DFT results

cadmium hafnium oxide Cd3Hf2O7 in Cmc21
functional: r²SCAN
volumetric mass density: 8.64 g/cm3
E_hull (compound itself excluded from the hull): 32 meV per atom
E_coh: 5.48 eV/atom

alpha-GeTe
functional: rev-vdW-DF2
atomic volume: 27.6 Å^3/atom
experimental value: GeTe (Fm-3m): volume = 27.27 Å³/atom (diffraction)

CdSb4Te7 in P-3m1, (10-12) slab
functional: r²SCAN+D4
surface energy per unit area: 0.37 J/m^2

HfNb2Mo intermetallic in Immm, (015) slab
functional: r²SCAN
WF: 3.85 eV

Ti5Tc3 intermetallic in P4/mmm
functional: r²SCAN
√⟨v_F²⟩: 3.59 10⁵ m/s
a-axis plasma energy ħω_p: 4.33 eV
plasma energy along the b direction: 4.33 eV
ω_p (E ∥ c): 2.78 eV

Hf2TcAl intermetallic in Fm-3m, (110) slab
functional: r²SCAN
surface energy per unit area: 1.92 J/m^2

Li2CoGa8 intermetallic in P4/mmm, (113) slab, no spin
functional: r²SCAN
WF: 4.26 eV

Sc2NH in P3m1
functional: r²SCAN+rVV10
enthalpy of formation: -1.37 eV/atom